With DFT-HSE06, we obtain for BiY$_{6}$Se$_{5}$ (space group C2/m, No. 12) a calculated band gap of 0.0 eV.

Calculations on D019 PtCo$_{3}$ (space group P6$_{3}$/mmc, No. 194) with HSEsol yield a calculated band gap of 0.0 eV.

Calculations on Mg$_{4}$Rb$_{3}$CsP$_{4}$ (space group I4mm, No. 107) with TASK yield a calculated band gap of 3.2 eV.

With PBEsol+DMFT, we obtain for Cr3Si-type triniobium aluminide a calculated band gap of 0.0 eV. In the lab, Nb3Al (Pm-3n) shows a band gap of 0 eV (a metal, no gap).

Calculations on AgH$_{3}$NBr(010) surface (space group P2$_{1}$/m, No. 11) (slab thickness = 5.9 Å) with DFT-r2SCAN yield a calculated band gap of 3.0 eV.

With SCAN+rVV10, we obtain for CoPtCu2 (space group I-4m2) a calculated band gap of 0.0 eV.

Calculations on Mg2Cd2HgSSe4 (space group Pm) with DFT-r2SCAN yield a calculated band gap of 1.1 eV.

With DFT-HSE06, we obtain for ordered Sn$_{0.5}$Ge$_{0.5}$(0001) surface (space group P6$_{3}$/mmc, No. 194) (7.1 Å film with H-terminated surfaces) a calculated band gap of 0.7 eV.

With EV93, we obtain for ZrTiSeO$_{5}$ (space group Pm, No. 6) a calculated band gap of 0.0 eV.

With DFT-r2SCAN, we obtain for Sr$_{2}$Sb$_{2}$Te(101) surface (space group I4/mmm, No. 139) (slab thickness = 8.3 Å) a calculated band gap of 0.3 eV.

Calculations on HfLa$_{4}$As$_{5}$(110) surface (space group I4, No. 79) (slab thickness = 13.3 Å) with DFT-HSE06 yield a calculated band gap of 0.0 eV.

With DFT-HSE06, we obtain for Sr$_{4}$Ba$_{5}$(100) surface (space group I4/mmm, No. 139) (slab thickness = 7.2 Å) a calculated band gap of 0.0 eV.